orthorhombic AlCuPo4Zn2 (space group Pmn21, No. 31) by DFT-HSE06 -> calculated minimum direct band gap 0.56 eV
hexagonal AuPSr (space group P63/mmc, No. 194) by DFT-r2SCAN -> net spin moment 0.00 μ_B/atom
alphaII-O5PV by r2SCAN+rVV10 -> net spin moment 0.00 μ_B/atom
NaSi2BO6 (space group C2), gap: HSE06, wavelength: 589, thickness: 500 by DFT-r2SCAN -> calculated EP at the smallest direct gap 0.01 eV
half-Heusler PtSnTi, start: HSE06 by GW (G0W0@HSE06) -> calculated band gap 1.16 eV
LiCu4FeO8 (space group R3m) by DFT-r2SCAN (remark: the magnetic order is undecided) -> maximum atomic magnetic moment μ_max 2.27 μ_B, magnetisation μ0M 0.25 T, energy of the lowest non-ferromagnetic order relative to the ferromagnetic state -52 meV per magnetic atom
tetragonal As2CsTc2 (space group I4/mmm, No. 139) by DFT-r2SCAN (remark: the magnetic order is undecided) -> net spin moment 0.23 μ_B/atom
hexagonal Au3RbS2 (space group P63/mmc, No. 194) by r2SCAN+rVV10 -> density 6.39 g/cm^3, formation energy with respect to competing phases 95 meV per atom, atomization energy per atom 3.44 eV per atom
defect chalcopyrite CdGa2Se4 (space group I-4) by DFT-HSE06 -> calculated band gap 2.38 eV [experiment: band gap = 2.43 eV (single crystal, photoelectric measurements)]
monoclinic Cl6ScV (space group C2/c, No. 15) by r2SCAN+U+rVV10 -> density 2.63 g/cm^3, formation energy with respect to competing phases 8 meV per atom
FeGa4N5 (space group I-4m2) by r2SCAN+rVV10 -> net spin moment 0.00 μ_B/atom
triclinic Ca4Mn4O11Sc (space group P1, No. 1) by r2SCAN+U -> average volume per atom 11.7 Å³/atom
tetragonal Ac2O3Te2V2 (space group I4/mmm, No. 139) by DFT-r2SCAN -> density 7.73 g/cm^3, formation energy with respect to competing phases 53 meV per atom, atomization energy per atom 5.68 eV per atom
rhombohedral CdN3O6Tl (space group R3, No. 146) by DFT-r2SCAN -> average volume per atom 13.9 Å³/atom [experiment: volume = 14.07 Å³/atom (diffraction)]
Rb2AgF4 (space group Cmce) by DFT-HSE06 -> calculated minimum direct band gap 2.62 eV
monoclinic O6ReTa (space group C2/m, No. 12) by DFT-HSE06 -> calculated minimum direct band gap 2.94 eV